DFT (r2SCAN) run on ZrRu2O5 [C2/m, monoclinic] finished: magnetic moment = 0.00 μB/atom
hybrid DFT (HSE06) run on Mg2B2O5 [P-1] finished: calculated E_g = 7.21 eV
hybrid DFT (HSE06) run on PbBeF6 [P-1, triclinic] finished: calculated E_g = 4.53 eV
the RPA on the volume (on r2SCAN's orbitals) run on orthorhombic-I hafnium oxide finished: volume in the random-phase approximation = 10.93 Å3/atom; vs experimental value: volume = 11.04 Å³/atom (diffraction)
DFT (r2SCAN) run on Zr2VSi [P2_1/m, monoclinic] (remark: the magnetic order is undecided) finished: maximum atomic magnetic moment μ_max = 0.68 μB, net magnetization = 0.00 T, Fermi-level spin polarization magnitude = 0.00 %, energy advantage of parallel spin alignment over the best alternative arrangement = -4 meV per magnetic atom
DFT (PBEsol) run on Co3Cu5 [R-3m, rhombohedral] finished: K_0 = 193 GPa
DFT (r2SCAN) run on FeAl2Ge [Pmma, orthorhombic] finished: V/N = 15.4 Å3/atom
r2SCAN+U run on iron antimonate (FeSbO4) [Pnc2, orthorhombic] finished: calculated E_g = 2.54 eV
DFT (r2SCAN) run on silica (SiO2) [C2/m, monoclinic] finished: volumetric mass density = 3.27 g/cm3, energy relative to competing phases = 238 meV/atom, E_coh = 6.23 eV atom⁻¹; vs experimental value: SiO2 (hexagonal): density = 2650 kg/m³ (298 K); SiO2 (phase not stated): cohesive energy = 6.43 eV per atom (heats of formation)
r2SCAN+U run on iron oxychloride (FeOCl) [Pmmn, orthorhombic] finished: magnetic moment = 0.00 μB/atom
DFT (r2SCAN) run on CaFeAs2 [P2_1/m, monoclinic] finished: shear modulus of elasticity = 41 GPa, elastic modulus = 100 GPa
BEEF-vdW run on NaSrP [P4/nmm, tetragonal] finished: formation enthalpy = -0.82 eV atom⁻¹
r2SCAN+rVV10 run on LiMnAs [F-43m], (110) surface finished: ionization potential = 4.54 eV
r2SCAN+U run on Cu3NiO5 [P-1, triclinic] finished: V/N = 9.9 Å3/atom
r2SCAN+rVV10 run on orthorhombic lead(II) oxide finished: volumetric mass density = 9.64 g/cm3, E_coh = 4.24 eV atom⁻¹; vs experimental value: density = 9640 kg/m³ (yellow, 298 K), cohesive energy = 3.4134 eV per atom (yellow, 0 K)
r2SCAN, quasi-harmonic to first order run on Fe4Ni3PtSi16 [P4/mmm, tetragonal] finished: direction-averaged linear expansion coefficient α_L(300 K) computed with the r2SCAN functional = 8.8 10⁻⁶/K, mean linear CTE (300–1000 K, r2SCAN) = 10.0 10⁻⁶/K, r2SCAN Grüneisen parameter γ at 300 K = 1.76, r2SCAN thermal pressure coefficient at 300 K = 4.78 MPa/K
DFT (r2SCAN) run on LaRhB [Cmmm, orthorhombic] finished: volumetric mass density = 7.69 g/cm3, energy relative to competing phases = 89 meV/atom, E_coh = 5.85 eV atom⁻¹, total density of states (TDOS) at E_F = 0.23 per eV per atom
r2SCAN+rVV10 run on Cu3As2 [R-3m, rhombohedral] finished: volumetric mass density = 7.05 g/cm3, energy relative to competing phases = 98 meV/atom, E_coh = 3.61 eV atom⁻¹, total density of states (TDOS) at E_F = 0.37 per eV per atom
DFT (r2SCAN) run on Ba3IrO6 [C2/m, monoclinic] finished: maximum atomic magnetic moment μ_max = 1.20 μB, net magnetization = 0.00 T, energy advantage of parallel spin alignment over the best alternative arrangement = -27 meV per magnetic atom
DFT (r2SCAN) run on Y4RuTe [Pnma, orthorhombic] finished: calculated E_g = 0.00 eV
DFT (r2SCAN) run on TiSi3 [P-1, triclinic] finished: volumetric mass density = 3.56 g/cm3, energy relative to competing phases = 65 meV/atom, E_coh = 5.02 eV atom⁻¹, total density of states (TDOS) at E_F = 0.22 per eV per atom
r2SCAN+rVV10 run on RuHg3Sn [R-3m, rhombohedral] finished: volumetric mass density = 11.47 g/cm3, energy relative to competing phases = 81 meV/atom, E_coh = 2.46 eV atom⁻¹, total density of states (TDOS) at E_F = 0.16 per eV per atom
HSE06 fit to orders run on Mg3V2O5 [C2/m, monoclinic], transition: Néel finished: Curie-Weiss temperature from HSE06 energy mapping = -1190 K
DFT (r2SCAN) run on Nb4Fe2Ge [Cmmm, orthorhombic] finished: maximum atomic magnetic moment μ_max = 2.35 μB, net magnetization = 0.00 T, Fermi-level spin polarization magnitude = 0.00 %, energy advantage of parallel spin alignment over the best alternative arrangement = -12 meV per magnetic atom